DFT results

| Formula | Space group | System | Theory | Remark | Cell volume per atom [Å³ per atom] | measured |
|---|---|---|---|---|---|---|
| Cu2ZnGa2S5 | Cm | -1.2% biaxial strain in the (010) plane | DFT-PBEsol | - | 18 | - |
| BaCaIn₂Bi₄ | Imma, #74 | - | DFT-r2SCAN | - | 33 | - |
| TaWNb2Si4As4 | I4mm | - | DFT-HSE06 | - | 16 | - |
| Pt₂In₃ | P3̄m1, #164 | -4.5% axial strain in the [0001] direction | PET-OMAD-S (machine-learned potential) | - | 20 | - |
| neptunium(III) bromide (NpBr₃) | P6₃/m, #176 | - | CHGNet 0.3.0 (machine-learned potential) | doubtful: it relaxed to a cell whose proportions differ from the given one's by over 8% | 33 | volume 29.73 Å³/atom (diffraction) |
| Y₃PSb₂ | P3̄m1, #164 | - | DFT-HSE06 | - | 27 | - |
| InGa₃P₂Sb₂ | Cmm2, #35 | ordered, space group P1 | PET-OMat-S (machine-learned potential) | - | 27 | - |
| diboron trisulfide (B₂S₃) | P3₁21, #152 | - | DFT-PBEsol | - | 17 | B2S3 (P21/c): volume 20.04 Å³/atom (diffraction) |
| Ga₄N₂PAs | P3m1, #156 | - | MS-PBEl | - | 16 | - |
| Pb₃MoO₆ | C2/m, #12 | - | PET-MAD-S 1.6 (machine-learned potential) | - | 16 | - |
| Al₂GaP₃ | Immm, #71 | - | GFN1-xTB (tight binding) | - | 18 | - |
| AgSnBi₂Te₄ | P2/m, #10 | pressure: 2 GPa | r2SCAN-L | - | 30 | - |